First-principles data

chromium monoboride in #63, +2% uniaxial strain along [010], other dimensions held by PBEsol (remark: without LO-TO splitting) -> top zone-centre optical mode 830 1/cm
MgCdSn2P4 in I-4, +2% biaxial strain in the (001) plane by HSE06@PBE -> theoretical Eg (direct) 1.461 eV
Ba2SbI in #156 by PBEsol (remark: without LO-TO splitting) -> top zone-centre optical mode 113 1/cm
BaSr2Zr3O9 in P4/mmm by rigid-ion Morse (force field) -> bulk modulus B0 181 GPa
LaRu3Si2 in P6/mmm by PET-MAD-S 1.6 (machine-learned potential) -> volume per atom 16.7 Å³/atom [observed: LaRu3Si2 (P63/m): volume 16.55 Å³/atom (diffraction)]
wurtzite HgSe in P63mc by PET-OMat-S (machine-learned potential) -> ΔEf -0.19 eV atom⁻¹ [observed: HgSe (α, F-43m): formation enthalpy -57.011 kJ/mol (298 K)]
Pd3Cd3Sb2 in #6, +3% biaxial strain in the (010) plane by LDA -> volume per atom 19.1 Å³/atom
Pr2PdO4 in #139, on the lattice of Pr2CuO4 by PBEsol -> electronic density of states near the Fermi level (within about 0.2 eV) 1.936 states/eV per atom, spin polarization ratio near the Fermi energy 95.27 %, maximum spin magnetic moment on a single atom 1.696 Bohr magnetons